{"formula": "wurtzite ZnSe", "case": "(0001) biaxial strain, ε = -1%", "xc": "PET-MAD-S 1.6 (machine-learned potential)", "cell volume per atom [Å3/atom]": 22, "measured": "unstrained ZnSe (P63mc): volume 22.39 Å³/atom (diffraction)"}
{"formula": "PdAuSn8", "sg": "C222", "case": "at 4 GPa", "xc": "PET-MAD-S 1.6 (machine-learned potential)", "cell volume per atom [Å3/atom]": 23}
{"formula": "Se5 Ta1 V1", "sg": "I4mm", "case": "under 2 GPa pressure", "xc": "PBEsol", "cell volume per atom [Å3/atom]": 35}
{"formula": "Bi1 In2 Ni6 Sb1", "sg": "Pmm2", "xc": "rSCAN", "average DOS within approximately ±0.2 eV of the Fermi level [states/eV per atom]": 0.551}